Simulation summary

trigonal ordered InSe₀.₇₅S₀.₂₅ (P3m1, No. 156), -2.4% biaxial strain in the (0001) plane by PBE+D3(BJ) -> energy difference ΔE with respect to the unstrained lattice 8.514 meV per atom, average in-plane stress (tensile positive) -2.050 GPa
rhombohedral MnS (manganous sulfide) (R3̄m, No. 166), -1.2% biaxial strain in the (0001) plane by r2SCAN -> largest single-site spin moment (m_max) 4.256 Bohr magnetons; vs expt.: unstrained MnS (Fm-3m): ordered moment 4.54 μB (powder, for Mn, 4.2 K, neutron diffraction)
tetragonal Li₂SrTa₂Te₇ (I4/mmm, No. 139) by HSE06 -> theoretical bandgap 0.00 eV
orthorhombic ordered Cd₀.₈Hg₀.₂S (Imm2, No. 44), +3% biaxial strain in the (001) plane, other dimensions held by HSE06+D3(BJ) -> theoretical direct gap Eg,dir 1.588 eV
B4 magnesium monoxide by HSE06@PBE -> theoretical bandgap 5.07 eV; vs expt.: MgO (Fm-3m): band gap 7.6 eV
CdHgSTe (Pmm2) by LDA -> volume per atom 28.9 Å^3/atom
hexagonal YCl₃ (yttrium trichloride) (P6₃/m, No. 176), -2.4% uniaxial strain along [0001] by r2SCAN -> electron effective mass m* 1.33 m0
orthorhombic TiTaO₄ (Cmmm, No. 65) by HSEsol -> magnetic moment 0.16 μ_B/atom